Simulation summary

Q: What does r²SCAN give for Mg2Cu (space group Fddd, No. 70)?
A: The heat of formation is -0.10 eV/atom.
When it is measured, the formation enthalpy is -6.95 kcal/mol (298 K).

Q: What does r²SCAN give for M'-fergusonite erbium tantalate?
A: The heat of formation is -3.60 eV/atom.

Q: What does r²SCAN give for MnFeCo2 (space group Fm-3m, No. 225)?
A: The heat of formation is -0.20 eV/atom.

Q: What does vdW-DF3-opt2 give for Ga2Se5 (space group C2, No. 5)?
A: The heat of formation is -0.38 eV/atom.

Q: What does HSE06+D3 give for P4O7Se (space group P21/c)?
A: The heat of formation is -1.61 eV/atom.

Q: What does r2SCAN+U give for ZnFe(CO3)2 (space group R-3, No. 148)?
A: The heat of formation is -1.64 eV/atom.

Task: estimate the r2SCAN+rVV10 result for Ba2AsCl (space group R-3m, No. 166).
Answer: heat of formation -2.03 eV/atom

Task: estimate the r2SCANh result for Pb3GeO5 (space group P2_1, No. 4).
Answer: heat of formation -1.46 eV/atom

Q: What does r²SCAN give for Co2Al5 (space group P6_3/mmc, No. 194)?
A: The heat of formation is -0.41 eV/atom.
When it is measured, the formation enthalpy is -70 kcal/mol (298 K).

Q: What does r²SCAN give for corundum-type iridium(III) oxide?
A: The heat of formation is -0.49 eV/atom.

Q: What does r²SCAN give for Y2MoO6 (space group P2_12_12_1, No. 19)?
A: The heat of formation is -3.17 eV/atom.

Q: What does r²SCAN give for Mn2Co3Al (space group Cmmm, No. 65)?
A: The heat of formation is -0.27 eV/atom.

Task: estimate the r²SCAN result for Co3Ni (space group P63/mmc).
Answer: heat of formation -0.02 eV/atom

Task: estimate the r2SCAN+rVV10 result for strontium orthoplumbate (space group Pbam, No. 55).
Answer: heat of formation -2.33 eV/atom
As measured, it has a formation enthalpy of -1565 kJ/mol, or -2.317 eV/atom (powder, 298.15 K, isoperibol solution calorimetry in 6M HCl).

Q: What does r²SCAN give for SrCaAl4O8 (space group P2_1, No. 4)?
A: The heat of formation is -3.32 eV/atom.

Task: estimate the r²SCAN result for Ca3Pt4Ge4 (space group Immm, No. 71).
Answer: heat of formation -0.90 eV/atom

Task: estimate the r2SCAN+rVV10 result for ScAg2In (space group Fm-3m, No. 225).
Answer: heat of formation -0.34 eV/atom

Task: estimate the PBE0 result for AgAlSiO4 (space group R3c, No. 161).
Answer: heat of formation -2.42 eV/atom

Q: What does r²SCAN give for Ba2PI (space group R-3m, No. 166)?
A: The heat of formation is -1.71 eV/atom.

Task: estimate the r²SCAN result for LaYPt8B2 (space group P6/mmm, No. 191).
Answer: heat of formation -0.90 eV/atom

Task: estimate the r2SCAN+U result for Mg6ZnMnO8 (space group P4/mmm, No. 123).
Answer: heat of formation -2.72 eV/atom

Q: What does r²SCAN give for GdB (space group R-3m)?
A: The heat of formation is -0.39 eV/atom.

Task: estimate the r2SCAN+rVV10 result for MgSO4 (space group Pnma).
Answer: heat of formation -2.17 eV/atom
In the lab, it shows a formation enthalpy of -1290 kJ/mol (powder, 298.15 K, HCl solution calorimetry by Ko and Daut).

Task: estimate the r²SCAN result for Ag3ZrTe4 (space group P-43m, No. 215).
Answer: heat of formation -0.41 eV/atom

Q: What does r²SCAN give for YFe2Ge2 (space group I4/mmm, No. 139)?
A: The heat of formation is -0.47 eV/atom.

Task: estimate the r²SCAN result for MnCuAl2 (space group P4/mmm, No. 123) (no spin).
Answer: heat of formation -0.10 eV/atom

Q: What does r²SCAN give for spinel MgRh2O4?
A: The heat of formation is -1.50 eV/atom.

Task: estimate the r²SCAN result for BaSrMgSi2O7 (space group P2_1, No. 4).
Answer: heat of formation -3.23 eV/atom

Task: estimate the r²SCAN result for Mg2RuGa3 (space group P63/mmc).
Answer: heat of formation -0.29 eV/atom

Task: estimate the r²SCAN result for c-zirconium(IV) nitride.
Answer: heat of formation -1.75 eV/atom

Q: What does r²SCAN give for Fe2Co13 (space group I4/mmm)?
A: The heat of formation is -0.06 eV/atom.

Q: What does r²SCAN give for Na2S (space group P63/mmc)?
A: The heat of formation is -1.18 eV/atom.
In the lab, Na2S (Fm-3m) shows a formation enthalpy of -88.2 kcal/mol.